Computed values

| formula | symmetry | system | method | remark | result | observed |
|---|---|---|---|---|---|---|
| La2ScAlO6 | I4/m | +1% uniaxial strain along [100] | GGA-PBEsol | - | c-axis lattice parameter 7.834 Å; ρ 6.214 g cm⁻³; average nearest-neighbor distance ⟨d_NN⟩ 2.030 Å; minimum distance from Al to its nearest neighbors 1.878 Å; longest Al–X distance (X = first-shell neighbor) 1.928 Å; average Poisson strain -0.241 % | - |
| Ba₃W₂O₉ | R3̄c, no. 167 | under +2.25% shear between [11̄00] and [0001] | DFT-LDA | - | theoretical direct band gap 3.423 eV | - |
| CdMgSeTe | P4/mmm, no. 123 | - | PET-OMAD-S (machine-learned potential) | - | lowest optical phonon frequency at Γ (imaginary shown as negative) 23.45 cm^-1 | - |
| YIn₂GaO₆ | R3, no. 146 | - | MACE-MPA-0+D3(BJ) (machine-learned potential) | without LO-TO splitting | highest phonon wavenumber at q = 0 (without LO–TO splitting) 602 cm^-1 | - |
| Cu3Au-type PdCu₃ | - | - | PW91 | - | bulk modulus K 160 GPa | - |
| BaSrTi₂O₆ | Fm3̄m, no. 225 | under +4.5% shear between [110] and [001] | GGA-PBE | - | average nearest-neighbor distance ⟨d_NN⟩ 2.149 Å; minimum distance from Ba to its nearest neighbors 2.773 Å; longest Ba–X distance (X = first-shell neighbor) 2.863 Å | - |
| LiAuO | Fddd, no. 70 | - | GGA-PBE | - | formation energy -0.92 eV atom⁻¹ | - |
| MgSiO₃ | C2/m, no. 12 | -1.5% isotropic strain within the (100) plane | PBE0@PBE | - | theoretical electronic band gap 7.68 eV | unstrained MgSiO3 (enstatite, Pbca): band gap 8.8 eV (300 K, normal-incidence specular reflectance) |
| NbW2MoSe8 | Imm2 | +2.25% biaxial strain in the (010) plane | PBE+D3(BJ) | - | E(ε) − E(0) 12.79 meV per atom; mean in-plane stress (negative in compression) 4.502 GPa | - |
| AuBiSe₂ | P3m1, no. 156 | constrained to the AuBiS₂ lattice | DFT-LDA | - | density of states N(E) averaged over approximately E_F ± 0.2 eV 0.344 states/eV per atom | - |
| Na | Im3̄m, no. 229 | - | GGA-PBE | - | mean atomic volume 37.0 Å³/atom | volume 39.49 Å³/atom (293 K, diffraction) |
| YCl₃ | - | nanosheet, biaxially strained in plane by +1.5% | LDA (VWN) | - | theoretical direct band gap 5.003 eV | - |
| GeSb₂Se₄ | I4̄m2, no. 119 | - | GGA-PBE | without LO-TO splitting | highest phonon wavenumber at q = 0 (without LO–TO splitting) 129 cm^-1 | - |
| Cd₂Bi | P6/mmm, no. 191 | - | GGA-PBEsol | doubtful | density of states N(E) averaged over approximately E_F ± 0.2 eV 0.435 states/eV per atom | - |
| CaPbTe₂ | P4/mmm, no. 123 | +0.8% isotropic strain within the (001) plane | DFT-LDA | - | mean atomic volume 31.8 Å³/atom | - |
| TaNbW2S8 | Pm | - | GGA-PBEsol | - | mean atomic volume 17.7 Å³/atom | - |
| GeSiAs2Cl2 | C2 | +0.75% biaxial strain in the (001) plane | DFT-LDA | - | mean atomic volume 26.7 Å³/atom | - |
| Ga₂B₂N₃As | Pmm2, no. 25 | - | vdW-DF-C09 | - | density of states N(E) averaged over approximately E_F ± 0.2 eV 0.172 states/eV per atom | - |
| In₆Se₅S | - | nanosheet | PBE+D3(BJ) | - | electron effective mass 0.19 m₀ | - |
| FeCo3 | P-3m1 | P-3m1 order with 25% unlike pairs | GGA-PBEsol | - | theoretical electronic band gap 0.00 eV | - |
| ordered Cs₀.₅Li₁.₅S | P3̄m1, no. 164 | -1% isotropic strain within the (0001) plane | r²SCAN | - | electron effective mass 0.44 m₀ | - |
| MnFeSe₂ | P3̄m1, no. 164 | -0.8% [0001] uniaxial strain | GGA-PBE | doubtful | density of states N(E) averaged over approximately E_F ± 0.2 eV 0.421 states/eV per atom; spin polarization ratio near the Fermi energy 40.40 % | - |
| SiCO₄ | P2, no. 3 | -3.6% isotropic strain within the (010) plane | RPBE | - | theoretical electronic band gap 6.89 eV | - |
| C54 TiSi₂ | - | pressure: 8 GPa | GGA-PBEsol | - | mean atomic volume 13.1 Å³/atom | TiSi2 (Fddd) at ambient pressure: volume 14.14 Å³/atom (diffraction) |